In$_{2}$NP (P3m1, no. 156), (0001) plane strained biaxially by -0.75% / DFT-LDA / volume 19.5 Å^3/atom
ZnMgTi$_{2}$Sc$_{4}$N$_{2}$ (I4/mmm, no. 139) / PBEsol+DMFT / largest paramagnetic-state d-shell local moment at long times 0.215 Bohr magnetons / max. d-shell μ$_{inst}$ 1.633 Bohr magnetons / mass enhancement factor 1.161
BaIrRhB2 (I-4m2) / PET-OMat-S (machine-learned potential) / second-order elastic constant C$_{44}$ 25.90 GPa / polycrystalline Poisson's ratio ν (Hill average) 0.257 / polycrystalline P-wave velocity 4.513 km s⁻¹ / polycrystalline shear wave velocity 2.579 km s⁻¹ / Debye temperature Θ$_{D}$ from the average sound velocity 325.1 K
In$_{3}$PAs$_{2}$ (P3m1, no. 156) / r2SCAN meta-GGA (remark: doubtful) / isotropic average of the lattice thermal conductivity tensor at room temperature 27.16 W/(m K) / κ$_{ph}$(300 K) perpendicular to the c axis 27.61 W/(m K) / lattice thermal conductivity in the c direction at room temperature 26.26 W/(m K) / average κ$_{L}$ at room temperature (isotopically pure) 27.22 W/(m K)
hafnium titanium tin carbide (HfTiSn$_{2}$C$_{4}$) (P3m1, no. 156) / PET-MAD-S 1.6+D3(BJ) (machine-learned potential) (remark: without LO-TO splitting) / highest-frequency Γ mode without LO–TO splitting 712 cm^-1
γ-KNO$_{3}$ / HSE06 hybrid DFT / volume 16.1 Å^3/atom [measured: volume 15.53 Å³/atom (298 K, diffraction)]
CdAg$_{2}$GeSe$_{2}$S$_{2}$ (C2, no. 5) / DFT-LDA (remark: doubtful: it includes the strain energy of another functional's geometry) / mixing enthalpy with respect to I$\bar{4}$2m Ag$_{2}$CdGeS$_{4}$ and I$\bar{4}$2m Ag$_{2}$CdGeSe$_{4}$ 1.076 meV per atom
AgLa2Zn3Al4 (P-4m2) / r2SCAN meta-GGA / density of states N(E) averaged over approximately E$_{F}$ ± 0.2 eV 0.326 states/eV per atom